| Formula | Space group | Case | Theory | Result | experiment |
|---|---|---|---|---|---|
| InSiSe3(0001) surface | No. 162 | - | r²SCAN | surface formation energy 0.03 J/m2 | - |
| thortveitite-type Cd2As2O7 | - | - | r²SCAN | ρ 5.34 g/cm3; formation energy with respect to competing phases 7 meV/atom; cohesive energy 3.94 eV per atom | - |
| NaTlS3 | Cm | - | G0W0@r²SCAN, before the exciton | calculated fundamental gap from G0W0 without electron–hole interaction 2.33 eV | - |
| Mn3Co | Cmcm | - | r²SCAN | maximum on-site magnetic moment 3.59 μB; net magnetization 1.01 T; magnitude of the spin polarization at the Fermi level 6 %; lowest energy among non-FM spin configurations, referenced to FM -245 meV per magnetic atom | - |
| PtCrO4 | No. 109 | - | r²SCAN | magnetic moment per atom 0.33 μB per atom | - |
| SiP | C2/m | - | r²SCAN+rVV10 | ρ 2.37 g/cm3; formation energy with respect to competing phases -42 meV/atom; cohesive energy 4.35 eV per atom | SiP (Cmc21): density 2.4 g/cm³ (powder) |
| Fe7Ir(411) surface | No. 229 | - | r²SCAN | surface formation energy 2.65 J/m2 | - |
| Ag3MoSe4 | No. 215 | - | r²SCAN+rVV10 | maximum on-site magnetic moment 0.80 μB; net magnetization 0.05 T; magnitude of the spin polarization at the Fermi level 100 %; lowest energy among non-FM spin configurations, referenced to FM 12 meV per magnetic atom | - |
| CuSbTe(010) surface | No. 60 | - | r²SCAN | surface formation energy 0.34 J/m2 | - |
| K2NaAlO3 | C2/m | (110) surface | r²SCAN | surface formation energy 0.46 J/m2 | - |
| Sr2IrO5 | No. 62 | - | r²SCAN+rVV10 | elastic shear modulus 59 GPa; Young's modulus of elasticity 150 GPa | - |
| Li2SiS3 | No. 36 | - | diffusion Monte Carlo on cohesion (with LDA's fixed nodes, against r²SCAN) | DMC correction to the cohesive energy 0.04 eV per atom | - |
| ThNi5P2 | No. 71 | - | GGA-PBEsol | bulk modulus B 192 GPa | - |
| chalcopyrite CuInS2 | I-42d | - | r²SCAN | average volume per atom 21.2 Å3/atom | volume 21.04 Å³/atom (diffraction) |
| Na4LiF5 | No. 71 | - | r²SCAN | elastic shear modulus 36 GPa; Young's modulus of elasticity 90 GPa | - |
| SrCa2N2 | No. 164 | - | r²SCANh | formation energy per atom -0.80 eV per atom | - |